Ge (P63/mmc): theory against experiment

### Highest zone-center phonon (calculated without LO-TO splitting)
| source | value | notes |
|---|---|---|
| PBEsol | 120.6 cm⁻¹ | calculated |
| WC | 133.9 cm⁻¹ | calculated |
| PBE | 104.8 cm⁻¹ | calculated |
| PET-OMat-S (machine-learned potential) | 103 cm⁻¹ | calculated |
| r²SCAN | 104.2 cm⁻¹ | calculated |
| measured | 299 cm⁻¹ | 4-layer polytype, powder, Raman |